DFT results

1. Ga₄P₃HS in No. 31: HSE calculated least direct gap 2.53 eV
2. lead(II) oxide in No. 72: r2SCAN+rVV10 shear modulus 14.9 GPa, Young's modulus 38 GPa
3. ScZrCd in No. 107: GGA-PBEsol resistivity at 300 K of a square wire 8 nm wide 53.4 μΩ cm
4. BiSI in P4/nmm: r2SCAN+rVV10 mean electron mass 0.19 m_e
5. Li₂Ni₂GeSi in No. 99: r²SCAN volume 15 Å³/atom
6. YSbTe in No. 129: LDA density 7.08 g/cm³, states at Fermi level 0.24 per eV per atom
7. Mg₂RhPd in No. 225: r²SCAN net moment 0.0 μB/atom
8. Cr₂MnB₁₂ in No. 58: r²SCAN density 4.40 g/cm³, energy above competing phases 2 meV/atom, cohesive energy 5.89 eV/atom, states at Fermi level 0.15 per eV per atom
9. alpha-PdBi2 in C2/m: r2SCAN+rVV10 net moment 0.0 μB/atom
10. Li₄H in No. 166: anisotropic Eliashberg theory in PBEsol superconducting temperature by anisotropic Eliashberg theory 3.1 K
11. Ca(SCN)2 in P42/nmc: r2SCAN+rVV10 calculated band gap 4.0 eV
12. CdBrF in No. 129: r2SCAN+rVV10 energy of formation -1.7 eV/atom
13. K₆PdTe₂ in No. 71: r2SCAN+rVV10 volume 42 Å³/atom
14. Ba₂PbWO₆ in No. 225: HSE calculated band gap 2.7 eV
15. KNbB₂O₆ in No. 8: r2SCAN+rVV10 calculated band gap 4.0 eV
16. Na₂TiAs₂ in No. 72: r2SCAN+rVV10 density 3.21 g/cm³, energy above competing phases 78 meV/atom, cohesive energy 3.36 eV/atom
17. rubidium germanium bromide in No. 9: r2SCAN+rVV10 calculated band gap 1.7 eV; vs experiment: RbGeBr3 (perovskite): band gap 2.74 eV
18. CaCu in No. 194: r2SCAN+rVV10 calculated band gap 0.0 eV
19. lead metaborate in No. 148: r²SCAN density 5.35 g/cm³, energy above competing phases 33 meV/atom, cohesive energy 6.03 eV/atom; vs experiment: PbB2O4 (phase not stated): density 5.598 g/cm³
20. Co3IrN in Pm-3m: r²SCAN energy of formation 0.2 eV/atom
21. MgNiSi in Pnma: r²SCAN net moment 0.0 μB/atom
22. tausonite (strontium titanate): r²SCAN density-of-states mass of the electrons 2.327 mₑ, electron mass in the lightest direction 0.687 mₑ, electron mass in the heaviest direction 0.687 mₑ, electrons' distance to the next band at their edge 0.00 eV, density-of-states mass of the holes 5.223 mₑ, hole mass in the lightest direction 1.838 mₑ; vs experiment: electron mass 1.5 mₑ (a cyclotron mass, at a low temperature, by quantum oscillations, on electron-doped single crystals)
23. KVW3O12 in R3: r²SCAN energy of formation -2.4 eV/atom
24. CsCl-type rubidium hydride: r2SCAN+rVV10 volume 22 Å³/atom; vs experiment: RbH (Fm-3m): volume 27.35 Å³/atom (298 K, diffraction)
25. Bi(TeO₃)F in No. 11: r²SCAN highest vibration at Γ, without the longitudinal shift 802 cm⁻¹, strongest Raman line between 120 and 400 cm⁻¹ 282 cm⁻¹, scattering efficiency of the strongest Raman line between 120 and 400 cm⁻¹ 161.3 10⁻⁹ per cm and steradian, scattering efficiency of all the Raman lines between 120 and 400 cm⁻¹, longitudinal ones aside 593.3 10⁻⁹ per cm and steradian, share of the strongest Raman line between 120 and 400 cm⁻¹ in the spectrum's area 11 %
26. sodium orthoniobate in No. 12: r2SCAN, of the electrons alone, at long wavelengths refractive index 1.789, birefringence 0.111
27. InF₃·3H₂O in No. 7: HSE calculated band gap 6.8 eV
28. Ho₃ScAs₄ in No. 221, element: Sc: PBEsol, harmonic root-mean-square displacement of Sc along one axis at 298 K by PBEsol 0.088 Å
29. Na₇(HPO₄)₂(PO₄) in No. 31: r²SCAN electronic permittivity 2.13, lowest optical vibration at Γ 27 cm⁻¹, highest vibration at Γ, with the longitudinal shift 3283 cm⁻¹, mean frequency of the polar vibrations 118 cm⁻¹
30. TaO₂(ClO₂) in No. 6: r2SCAN+rVV10 density 5.40 g/cm³, energy above competing phases 232 meV/atom, cohesive energy 5.15 eV/atom
31. CeHf₂O₆ in No. 29: r²SCAN density 9.14 g/cm³, cohesive energy 7.46 eV/atom
32. RbTl₂TaSe₄ in No. 121: r2SCAN+rVV10 volume 32 Å³/atom